[r2SCAN] TiSnS4, two-dimensional crystal: EA = 6.4 eV
[HSE06] ZrSSe, two-dimensional crystal, at the lattice parameters of PtSSe (remark: doubtful): EA = 5.0 eV
[PBEsol] ScInGa2O6 (P-3m1), -2% biaxial strain in the (10-10) plane (remark: without LO-TO splitting): highest optical phonon frequency at Γ = 698 cm-1
[PW91] Cs2Sn2Cl3Br3 (Pmmm, #47) (remark: doubtful: it includes the strain energy of another functional's geometry): E − E(P-4m2 ordering) = -2.891 meV/atom
[PBE] SiGe3N4O2 (P1), +0.8% uniaxial strain along [010]: volume per atom = 14 Å3/atom
[PET-OMat-S (machine-learned potential)] ordered Mg0.75Zn0.25Se (R-3m, #166): formation enthalpy = -1.0 eV per atom
[PW91] body-centered cubic elemental cadmium: volume per atom = 23 Å3/atom [measured: Cd (P63/mmc): volume = 21.59 Å³/atom (diffraction)]
[LDA] HgZnGaSb2 (P2/m): density of states within about 0.2 eV of the Fermi energy = 0.388 states/eV per atom
[PBE] CuInSSe (R3m, #160), uniaxial strain ∥ [11-20]: +1% (remark: doubtful): longest Se–X distance (X = first-shell neighbor) = 2.669 Å
[PET-OMAD-S (machine-learned potential)] GeSe, sheet, on the lattice of GeTe: minimum optical phonon frequency ω_min at the Γ point (imaginary modes negative) = 32.45 cm-1
[r2SCAN] Mo9PtRuCu (P4mm, #99) (remark: doubtful: it includes the strain energy of another functional's geometry): formation enthalpy = 0.1 eV per atom
[GLLB-SC] In2GaP3 (Imm2, #44): hole effective mass (harmonic mean over directions) = 0.217 m_0
[LDA] MnRhNiSn (F-43m, #216): density of states within about 0.2 eV of the Fermi energy = 0.753 states/eV per atom, average vF = 3.956 10⁵ m/s, spin polarisation of the electronic states near the Fermi level = -30.91 %, maximum local spin moment = 3.387 μB
[r2SCAN] B20 ruthenium monosilicide, ε_biax = +1.5% in the (001) plane, all other strains zero (remark: without LO-TO splitting): highest optical phonon frequency at Γ = 433 cm-1
[LDA] ordered SnS0.75Se1.25 (Cm, #8), -2% (100) biaxial strain: volume per atom = 23 Å3/atom
[PET-OMAD-S (machine-learned potential)] ordered Sn0.2Si0.3Ge0.5 (R3m, #160): elastic stiffness c44 = 26.73 GPa